DFT results

O3-NaScO2, window: 120 400 by PBEsol -> frequency of the most intense Raman mode in the 120–400 cm⁻¹ range 382 cm^-1, scattering efficiency S of the strongest band at Raman shifts from 120 to 400 cm⁻¹ 166.9 10⁻⁹ per cm and steradian, Raman efficiency summed over all non-longitudinal modes between 120 and 400 cm⁻¹ 166.9 10⁻⁹ per cm and steradian, area of the dominant Raman band in the 120–400 cm⁻¹ window normalised to the whole-spectrum area 81 %, highest zone-centre vibrational wavenumber excluding the longitudinal-optical (LO) shift 528 cm^-1
hexagonal CaCN2 (space group No. 194), window: 120 400 by PBEsol -> frequency of the most intense Raman mode in the 120–400 cm⁻¹ range 246 cm^-1, scattering efficiency S of the strongest band at Raman shifts from 120 to 400 cm⁻¹ 576.8 10⁻⁹ per cm and steradian, Raman efficiency summed over all non-longitudinal modes between 120 and 400 cm⁻¹ 601.0 10⁻⁹ per cm and steradian, contribution of the strongest Raman mode between 120 and 400 cm⁻¹ to the total peak area above 50 cm⁻¹ (without longitudinal optical modes) 74 %, highest zone-centre vibrational wavenumber excluding the longitudinal-optical (LO) shift 2196 cm^-1; vs expt.: CaCN2 (R-3m): highest zone-centre phonon = 2031 cm⁻¹ (powder, IR absorption)
monoclinic TiSnO4 (space group No. 7), window: 120 400 by r2SCAN -> frequency of the most intense Raman mode in the 120–400 cm⁻¹ range 275 cm^-1, scattering efficiency S of the strongest band at Raman shifts from 120 to 400 cm⁻¹ 678.5 10⁻⁹ per cm and steradian, Raman efficiency summed over all non-longitudinal modes between 120 and 400 cm⁻¹ 2740.6 10⁻⁹ per cm and steradian, contribution of the strongest Raman mode between 120 and 400 cm⁻¹ to the total peak area above 50 cm⁻¹ (without longitudinal optical modes) 15 %, highest zone-centre vibrational wavenumber excluding the longitudinal-optical (LO) shift 804 cm^-1
LuOI (space group P4/nmm), window: 120 400 by r2SCAN -> frequency of the most intense Raman mode in the 120–400 cm⁻¹ range 376 cm^-1, scattering efficiency S of the strongest band at Raman shifts from 120 to 400 cm⁻¹ 47.7 10⁻⁹ per cm and steradian, Raman efficiency summed over all non-longitudinal modes between 120 and 400 cm⁻¹ 51.0 10⁻⁹ per cm and steradian, contribution of the strongest Raman mode between 120 and 400 cm⁻¹ to the total peak area above 50 cm⁻¹ (without longitudinal optical modes) 11 %, highest zone-centre vibrational wavenumber excluding the longitudinal-optical (LO) shift 533 cm^-1
tetragonal LaOF by r2SCAN (remark: with a line 94% as strong at 164 cm⁻¹) -> frequency of the most intense Raman mode in the 120–400 cm⁻¹ range 350 cm^-1
tetragonal KAl(CN2)2 (space group No. 142) by r2SCAN (remark: with a line 94% as strong at 201 cm⁻¹) -> frequency of the most intense Raman mode in the 120–400 cm⁻¹ range 177 cm^-1
monoclinic LuTiNbO6 (space group No. 8), window: 120 400 by r2SCAN -> frequency of the most intense Raman mode in the 120–400 cm⁻¹ range 160 cm^-1, scattering efficiency S of the strongest band at Raman shifts from 120 to 400 cm⁻¹ 356.0 10⁻⁹ per cm and steradian, Raman efficiency summed over all non-longitudinal modes between 120 and 400 cm⁻¹ 931.2 10⁻⁹ per cm and steradian, contribution of the strongest Raman mode between 120 and 400 cm⁻¹ to the total peak area above 50 cm⁻¹ (without longitudinal optical modes) 19 %, highest zone-centre vibrational wavenumber excluding the longitudinal-optical (LO) shift 818 cm^-1
matlockite (PbClF), window: 120 400 by PBEsol -> frequency of the most intense Raman mode in the 120–400 cm⁻¹ range 159 cm^-1, scattering efficiency S of the strongest band at Raman shifts from 120 to 400 cm⁻¹ 246.1 10⁻⁹ per cm and steradian, Raman efficiency summed over all non-longitudinal modes between 120 and 400 cm⁻¹ 529.2 10⁻⁹ per cm and steradian, area of the dominant Raman band in the 120–400 cm⁻¹ window normalised to the whole-spectrum area 40 %, highest zone-centre vibrational wavenumber excluding the longitudinal-optical (LO) shift 287 cm^-1